Benchmark for CsGaUO2(PO4)2 (P-1)

### Volume
| source | value | notes |
|---|---|---|
| DFT (r2SCAN) | 17.35 Å³/atom | calculated |
| experiment | 17.00 Å³/atom | 193 K, diffraction |